With r2SCAN meta-GGA, we obtain for VTi3Si2Ge2 [Pmmm] (P = 12 GPa) an atomic volume of 13.7 Å³/atom.
Calculations on LiBiV2O7 [C2] (-0.8% uniaxial strain along [001]) with MACE-MPA-0 (machine-learned potential) yield an atomic volume of 14.7 Å³/atom.
Calculations on NiTe [Cmcm] with SevenNet-l3i5 (machine-learned potential) yield an atomic volume of 18.5 Å³/atom. When NiTe (P63/mmc) is measured, the volume is 18.15 Å³/atom (diffraction).
Calculations on CdGeNAs [P3m1] (P = 1 GPa) with SevenNet-0 (machine-learned potential) yield an atomic volume of 19.4 Å³/atom.
With PET-OMAD-S (machine-learned potential), we obtain for CaPt5 [P6/mmm] an atomic volume of 17.8 Å³/atom.
With DFT (PBEsol), we obtain for NbTiSr2O6 [P4/mmm] (-3% [100] uniaxial strain) an atomic volume of 12.2 Å³/atom.
Calculations on MnLi2O2 [Immm] with DFT (PBEsol) (remark: not the ground state; doubtful: the run may have ended in a false, metastable or unconverged electronic or spin state) yield an atomic volume of 9.6 Å³/atom. Experiment gives MnLi2O2 (P-3m1) a volume of 9.38 Å³/atom (diffraction).
Calculations on Sn8Cu3Au5 [C2/m] (biaxial ε∥ = -0.75%, (001) plane) with r2SCAN meta-GGA yield an atomic volume of 21.1 Å³/atom.
Calculations on ZnGeN2 [P21/c] (biaxial ε∥ = -1.5%, (001) plane) with MACE-MPA-0 (machine-learned potential) yield an atomic volume of 12.2 Å³/atom. Experiment gives unstrained ZnGeN2 (Pna21) a volume of 11.40 Å³/atom (diffraction).
Calculations on wurtzite GaN with PBE+D3(BJ) yield an atomic volume of 11.9 Å³/atom. Experimentally, it has a volume of 11.52 Å³/atom (diffraction).
Calculations on Pd2PtFe9 [P4/mmm] (biaxial ε∥ = -1%, (001) plane) with MACE-MPA-0 (machine-learned potential) yield an atomic volume of 13.0 Å³/atom.
Calculations on Hf3SiO8 [Pmm2] with PET-MAD-S 1.6 (machine-learned potential) yield an atomic volume of 10.8 Å³/atom.
Calculations on IrPtGe2 [Pmc21] with PET-OMat-S (machine-learned potential) yield an atomic volume of 16.4 Å³/atom.
Calculations on RuMo [P-6m2] with vdW-DF-cx yield an atomic volume of 14.5 Å³/atom.
Calculations on NbTaO5 [P21/m] (P = 8 GPa) with PET-OMat-S (machine-learned potential) yield an atomic volume of 13.8 Å³/atom.
Calculations on cubic perovskite TiSrO3 (Pmmm initial structure) with MACE-MPA-0 (machine-learned potential) yield an atomic volume of 12.3 Å³/atom. As measured, it has a volume of 11.91 Å³/atom (diffraction).
Calculations on Al2Ti4CN [P-3m1] with DFT (PBE) yield an atomic volume of 13.6 Å³/atom.
Calculations on BN [F-43m] with DFT (PBE) yield an atomic volume of 6.0 Å³/atom. As measured, it has a volume of 5.91 Å³/atom (diffraction).
Calculations on Ga2AsN3 [R3] with r2SCAN meta-GGA yield an atomic volume of 12.6 Å³/atom.
Calculations on matlockite-type LaOI with DFT (PBE) yield an atomic volume of 29.4 Å³/atom. In experiments on LaOI (P4/nmm), the volume is 26.12 Å³/atom (diffraction).
With DFT-LDA, we obtain for Al6P5As [P3m1] (biaxial ε∥ = -1%, (0001) plane) an atomic volume of 20.1 Å³/atom.
Calculations on Ti2AgInO6 [I-42m] with DFT-LDA yield an atomic volume of 10.7 Å³/atom.
With DFT (PBE), we obtain for CoTiO3 [R-3] an atomic volume of 10.4 Å³/atom. As measured, CoTiO3 (R-3) has a volume of 10.31 Å³/atom (diffraction).
Calculations on ScLaO3 [P3m1] with SevenNet-0 (machine-learned potential) yield an atomic volume of 14.3 Å³/atom. When ScLaO3 (Pnma) is measured, the volume is 13.31 Å³/atom (diffraction).
With DFT (PBE), we obtain for AlB2-type TaB2 [P6/mmm] (at 6 GPa) an atomic volume of 9.0 Å³/atom. When TaB2 (P6/mmm) at ambient pressure is measured, the volume is 8.93 Å³/atom (diffraction).
With EAM (force field), we obtain for NiPtFe [P3m1] (biaxial ε∥ = -1%, (0001) plane) an atomic volume of 12.0 Å³/atom.
With SevenNet-0+D3(BJ) (machine-learned potential), we obtain for ordered Ga0.5Al0.5As [P3m1] an atomic volume of 22.9 Å³/atom.
Calculations on BeNaAs [P63/mmc] with DFT (PBE) yield an atomic volume of 19.1 Å³/atom. In experiments on it, the volume is 18.85 Å³/atom (diffraction).
Calculations on TiO2 [P3121] with MACE-MPA-0+D3(BJ) (machine-learned potential) yield an atomic volume of 18.7 Å³/atom. As measured, TiO2 (P42/mnm) has a volume of 10.41 Å³/atom (diffraction).
With MACE-MPA-0 (machine-learned potential), we obtain for Cd2AgOH3 [P4/mmm] an atomic volume of 13.3 Å³/atom.
With MACE-MPA-0+D3(BJ) (machine-learned potential), we obtain for HfS2 [P63mc] an atomic volume of 21.8 Å³/atom.
Calculations on ordered CuIn0.5Al0.5O2 [P-3m1] with DFT (PBEsol) yield an atomic volume of 11.8 Å³/atom.